Calculated properties

r2SCAN+D3(BJ) run on monoclinic ScVP2O8 [C2/m], neutral vacancy on the O sublattice (v_O) (site 3 of 3), 36-atom supercell, referenced to the pure elements finished: formation energy = 5.55 eV
HSE06 run on monoclinic ordered Ti2Mo0.5W0.5SeTe5 [Cm] (remark: doubtful: it includes the strain energy of another functional's geometry) finished: energy of mixing from Ti2MoSeTe5 and Ti2WSeTe5 in the Cm structure = -0.475 meV/atom
r2SCAN run on tetragonal TiHg(110) [P4/mmm], 12.7 Å thick finished: net magnetic moment = 0.66 μB/atom
r2SCAN run on tetragonal Sr2TaNb4O9 [P4/mmm], Se replacing O (Se_O) (next to 2 Ta), 1 of 18 replaced finished: lattice constant a = 4.234 Å, lattice constant c = 12.08 Å, mean distance from the doped site to its 2 nearest neighbours = 2.517 Å, change in volume per atom = 4.477 %
PET-OMAD-S (machine-learned potential) run on tetragonal LaZr2Ir2 [I4/mmm] finished: volume = 22.3 Å³/atom
HSE06 run on orthorhombic BaClBr [Pnma], neutral vacancy on the Ba sublattice (V_Ba), 24-atom supercell, referenced to the pure elements finished: formation energy = 8.49 eV
HISS run on orthorhombic HfAs(001) [Cmcm], 4.4 Å thick (remark: doubtful) finished: electron affinity = 3.91 eV
r2SCAN+SOC run on tetragonal Pt2Au(110) [I4/mmm], 7.9 Å thick finished: work function = 5.54 eV
LDA run on orthorhombic Pb3SnS4 [Amm2], neutral S-on-Pb antisite defect (S_Pb) (site 1 of 2), 24 atoms per supercell (remark: doubtful: the moment doesn't fit the electron count, so bands are partly filled on this k-mesh) finished: net spin moment of the cell = 1.889 μB, largest spin moment on one atom = 0.450 μB
r2SCAN run on orthorhombic CoPd2 [Immm] finished: net magnetic moment = 0.92 μB/atom
r2SCAN run on tetragonal TaRuCo2 [I4/mmm] finished: volume = 12.7 Å³/atom
r2SCAN run on tetragonal Ti4Nb3(101) [I4/mmm], 9.7 Å thick finished: surface energy = 2.06 J/m2
HSE06 run on orthorhombic Sr2HgP2 [Cmc2_1] finished: computed widest gap near the Fermi level = 1.040 eV, computed gap between filled and empty levels = 1.040 eV
HSE06 run on rhombohedral CsTbS2(11-20) [R-3m], 8.1 Å thick finished: electron affinity = 1.63 eV
r2SCAN run on trigonal HgZn2S2Se [P3m1], Mg replacing Hg (Mg_Hg), 1 of 4 replaced finished: substitution energy = -2.96 eV
MGGAC run on tetragonal Ag4SiO4 [P4_2/n], Cr replacing Si (Cr_Si), 1 of 4 replaced finished: computed widest gap near the Fermi level = 0.733 eV, computed gap between filled and empty levels = 0.733 eV
HSE06 run on TiNb, (110)-oriented film, approximately 10 Å thick finished: work function = 4.93 eV
HSE06 run on orthorhombic inverse perovskite Sr3SiO finished: computed widest gap near the Fermi level = 0.879 eV, computed gap between filled and empty levels = 0.879 eV; vs experimental value: optical gap = 0.84 eV (from a Tauc plot for a direct gap, at room temperature, by diffuse reflectance, on a pressed powder)
r2SCAN run on CuAsO4 [I-4], neutral Cu-on-As antisite, 24-atom cell, from the pure elements finished: formation energy = 5.79 eV
r2SCAN run on hexagonal Ti6ZnBi [P-6m2], Pb replacing Bi (Pb_Bi), 1 of 6 replaced (remark: doubtful: the average over energy may be far from the value at the Fermi level itself, and can even change the other way) finished: density of states within about 0.4 eV of the Fermi level = 1.080 states/eV per atom
r2SCAN run on cubic Ra2YMoO6(110) [Fm-3m], 11.9 Å thick finished: surface energy = 1.31 J/m2
HSE06 run on orthorhombic Mg2Ag3In [Cmmm], neutral vacancy on the Ag sublattice (V_Ag) (next to 6 Ag, 3 In and 5 Mg), 36-atom supercell, referenced to the pure elements (remark: doubtful: it includes the strain energy of another functional's geometry) finished: formation energy = 0.46 eV
MACE-MPA-0 (machine-learned potential) run on rhombohedral CaIn2TiO6 [R3], neutral Ti-on-In antisite defect (Ti_In) (site 1 of 2), 40-atom supercell, referenced to the pure elements finished: formation energy = -4.40 eV
HSE06 run on γ-Ti3O5 [C2/c] finished: density of states within about 0.4 eV of the Fermi level = 0.275 states/eV per atom